Simulation summary

crystal  symmetry  system  functional  remark  highest zone-center phonon [cm-1]  lab value
barium fluorosilicate  Fm-3m  -  r2SCAN  without LO-TO splitting  707  -
zirconium disulfide  R-3m  -  r2SCAN+rVV10  without LO-TO splitting  326  ZrS2 (P-3m1): highest zone-centre phonon 335 cm⁻¹ (Raman at room temperature)
BaKAs  P63/mmc  -  PBEsol  without LO-TO splitting  145  -
Na3HF2  Immm  -0.8% uniaxial strain along [001]  PBEsol  without LO-TO splitting  790  -
silicon carbide  P42/mnm  -  r2SCAN  without LO-TO splitting  927  SiC (3-layer polytype, F-43m): highest zone-centre phonon 795 cm⁻¹ (Raman)
AgMgAs  P4/nmm  -  HSE06  without LO-TO splitting  243  -
Sn2CGe  P63mc  -  LDA  without LO-TO splitting  550  -
LaNa2AgI6  R3  in the KNa2LaI6 lattice  PBEsol  without LO-TO splitting  141  -
monoclinic Cu2SiS3  Cc  +3.6% uniaxial strain along [001], other dimensions held  PBEsol  without LO-TO splitting  525  -
AgScSSe  Cm  under biaxial strain of -3% in the (010) plane  PBEsol  without LO-TO splitting  313  -
HgPb2SeS2  C2/c  -  r2SCAN  without LO-TO splitting  246  -
LaAu4In  F-43m  -  MACE-MPA-0 (machine-learned potential)  without LO-TO splitting  171  -